DFT results

| crystal | symmetry | system | theory | remark | result | experiment |
|---|---|---|---|---|---|---|
| Hf2WC3 | I4/mmm | - | optB86b-vdW | - | DOS within ~0.2 eV of EF 0.355 states/eV per atom | - |
| BaRuO3 | Cmmm | on the lattice of SrRuO3 | PBE | - | net spin moment 0.26 μB per atom | unstrained BaRuO3 (3C cubic perovskite, Pm-3m): saturation moment per atom = 0.16 μB |
| Na2O5Si2 | Ccc2 | - | r2SCAN | doubtful | harmonic mean of the directional hole effective masses 4.024 m0 | - |
| ordered Sn0.1Si0.4Ge0.5 | R3m | -1% biaxial strain in the (11-20) plane | PBE | - | total energy per atom referenced to zero strain 2.278 meV per atom; mean in-plane stress (negative in compression) -1.473 GPa | - |